First-principles data

In4GaP3Sb2 in R3m, +1.5% biaxial strain in the (0001) plane, other dimensions held; PBE; calculated VBM–CBM gap 0.00 eV
NiSiAs in F4̄3m; r2SCAN; calculated VBM–CBM gap 0.00 eV
SbI3 in P63; HSE06@PBE; calculated VBM–CBM gap 2.25 eV [observed: SbI3 (R-3): band gap = 2.3 eV]
BaAl₂ZrO₆ in R32, at 12 GPa; HSE06@PBE; calculated VBM–CBM gap 5.04 eV
Pb2ZrSnO6 in P4/mmm; LDA; calculated VBM–CBM gap 2.41 eV
GeZnO₂ in P2₁/m, on the lattice of SnZnO2; HSE06; calculated VBM–CBM gap 1.99 eV
Hf2Ag in I4/mmm; PBE; calculated VBM–CBM gap 0.00 eV
HfSnS₄ in P3̄m1; GW (G0W0 from LDA); calculated VBM–CBM gap 1.87 eV
ordered Ge₀.₇₅Sn₀.₂₅S₀.₅Te₀.₅ in P4/mmm; r2SCAN; calculated VBM–CBM gap 0.00 eV
alpha-GeS; vdW-DF-C09; calculated VBM–CBM gap 0.71 eV [observed: band gap = 1.65 eV (orthorhombic, direct)]
VTa₂NbS₈ in Pmmm, -2% biaxial strain in the (001) plane; r2SCAN; calculated VBM–CBM gap 0.00 eV
cubic K₂TeCl₆ in Fm3̄m; r2SCAN; calculated VBM–CBM gap 2.70 eV
In₃Na₅O₄ in Cm; r2SCAN; calculated VBM–CBM gap 0.00 eV
ordered K₀.₅Na₀.₅I in R3̄m; GW (G0W0 from PBE); calculated VBM–CBM gap 5.95 eV
ordered Al₁.₅Ga₀.₅O₃ in Cm, -3% biaxial strain in the (010) plane; HSE06@PBE; calculated VBM–CBM gap 6.10 eV [observed: Al1.5Ga0.5O3 (alloy, R-3c): band gap = 7.88 eV (film, XPS energy-loss onset)]
RbAlO₂ in Fd3̄m, +1.6% biaxial strain in the (001) plane; HSE06@PBE; calculated VBM–CBM gap 5.02 eV